DFT results

compound; space group; case; functional; remark; result; observed
ordered In0.6Ga0.4P; No. 123; -; GGA-PBEsol; -; average volume per atom 20.3 Å^3/atom; -
ScAgO2; No. 194; -; HSE; -; calculated energy gap 3.62 eV; ScAgO2 (R-3m): optical gap = 3.8 eV (powder, diffuse reflectance)
TiWNiCu; No. 6; -; r²SCAN+rVV10; doubtful: it includes the strain energy of another functional's geometry; ΔHf -0.02 eV atom⁻¹; -
Be2Zn3S3Te2; No. 160; -; r²SCAN+rVV10; -; average volume per atom 20.7 Å^3/atom; -
Ta4Ir; No. 87; -; PET-OMat-S (machine-learned potential); -; "elastic modulus C44 83.20 GPa; ν_VRH 0.347; longitudinal sound velocity vl (polycrystalline) 4.307 km s⁻¹; aggregate shear-wave velocity VS 2.083 km s⁻¹; θD^el 269.2 K"; -
In5GaP6; C2/m; -; GGA-PBEsol; -; N(E) within ~0.4 eV of EF 0.393 states/eV per atom; -
LiRhSe2; No. 164; at 4 gigapascals; LDA+SOC; -; calculated Eg^dir 0.441 eV; -
Ni5Cu; P-6m2; -; vdW-DF2; -; magnetic moment 0.41 μB/atom; -
K2HgSiTe4; No. 121; under uniaxial strain of -0.75% in the [001] direction; r²SCAN; -; "strain-induced change in total energy 0.316 meV per atom; σ_uniaxial (tensile > 0) -0.389 GPa"; -
ZrSeS; No. 115; under uniaxial strain of +0.5% in the [100] direction; PET-MAD-S 1.6 (machine-learned potential); -; average volume per atom 25.3 Å^3/atom; -
molybdenum diselenide; No. 11; (001)-plane biaxial strain: -3.6%; r²SCAN+D3(BJ); -; "unit-cell edge length a 5.723 Å; b-axis length 3.165 Å; unit-cell parameter c 6.788 Å; mass density 6.862 g/cm3; mean nearest-neighbour distance 2.517 Å; shortest Se nearest-neighbour distance 2.486 Å"; unstrained MoSe2 (hexagonal, P63/mmc): density = 6.9806 g/cm³ (single crystal)
Ca2PbI6; P-31m; -; HSE06+D3; -; calculated energy gap 4.11 eV; -